Calculated properties

* GeSiO4 (Cmmm), +1.5% shear strain between [001] and [010]: DFT (PBE) εs 13.4
* MgZnO2 (R-3m): DFT (PBEsol) εs 16.2
* vacancy-ordered double perovskite Cs2TeCl6 (Fm-3m), +1% equibiaxial strain in (001): r2SCAN meta-GGA εs 6.8
* cubic BaZrO3 (Pm-3m): DFT (PBE) εs 78.0 [expt.: static permittivity 43 (perovskite, 298 K)]
* MgZnCl4 (Cmmm): DFT (PBE) εs 21.5
* fluorite CdF2 (Fm-3m): DFT (PBE) εs 9.5 [expt.: static permittivity 8.33 (300 K, at 0.1-10 MHz)]
* HfSnO4 (Cmmm), external pressure of 5 GPa: DFT (PBEsol) εs 16.3
* LuYO3 (P3m1): DFT-LDA εs 17.6
* Sc4In3N7 (C2/m), -2% uniaxial deformation along [010]: DFT (PBE) εs 49.7
* ScInGa2O6 (R3): DFT (PBEsol) εs 16.2
* SnSSe (P-3m1), -2.4% biaxial strain in the (0001) plane: r2SCAN+D3(BJ) εs 13.9
* kyawthuite (BiSbO4): DFT (PBEsol) εs 21.8 [expt.: static permittivity 19.3 (powder, microwave dielectric measurement)]
* cubic In2Ge2O7, external pressure of 3 GPa: DFT (PBEsol) εs 18.6
* BaSnO3 (Cmmm), on the lattice of PbSnO3: DFT (PBE) (remark: doubtful) εs 20.6 [expt.: unstrained BaSnO3 (Pm-3m): static permittivity 18 (298 K, at 2.5 MHz)]
* K2PdCl6 (Fm-3m): DFT (PBE) (remark: doubtful) εs 9.6
* Ba2YNbO6 (Fm-3m): DFT (PBE) εs 80.1 [expt.: static permittivity 33 (at 1 MHz)]
* NaBiTi2O6 (R3), +0.8% uniaxial deformation along [0001]: r2SCAN meta-GGA εs 75.8 [expt.: unstrained Bi0.5Na0.5TiO3 (alloy, R3c): static permittivity 302.6 (ceramic, at 1 kHz)]
* CaCdBr4 (P2/m), +3% uniaxial strain along [001], other dimensions held: PBE+D3(BJ) εs 7.2
* α-quartz SiO2, external pressure of 1.5 GPa: DFT (PBEsol) εs 4.7 [expt.: SiO2 (hexagonal, P3121) at ambient pressure: static permittivity 4.5 (at 1 MHz)]
* calcite-type ZnCO3: r2SCAN+D3(BJ)-ATM εs 9.5 [expt.: static permittivity 9.58 (powder, coaxial line at 900 MHz)]
* GaAlN2 (Pmn21): DFT (PBEsol) εs 9.4
* LiOH (R3m), -4.5% uniaxial strain along [0001]: DFT (PBEsol) εs 8.3
* Cd2MgS3 (I-4m2): DFT (PBEsol) εs 8.5
* ZnTe, +1.2% equibiaxial strain in (001): DFT (PBE) (remark: doubtful) εs 12.4 [expt.: unstrained ZnTe (cubic, F-43m): static permittivity 10.4 (300 K)]
* cubic antiperovskite Na3OCl, +2% equibiaxial strain in (111): DFT (PBEsol) εs 19.5
* KBBF (KBe2BO3F2): DFT (PBE) εs 5.7
* Y2O3 (R-3c): DFT (PBE) εs 16.8 [expt.: Y2O3 (Ia-3): static permittivity 15 (gate dielectric)]
* Al4As3Sb (Pmm2), -2.4% equibiaxial strain in (100): DFT (PBE) (remark: doubtful) εs 12.1
* ZrGeO4 (P21): DFT (PBE) εs 22.1
* Mg4SeTe3 (P3m1): DFT (PBE) εs 8.1
* ScInN2 (R-3m): DFT (PBEsol) εs 42.6
* Ge2N2O (Cmc21): DFT (PBE) εs 7.8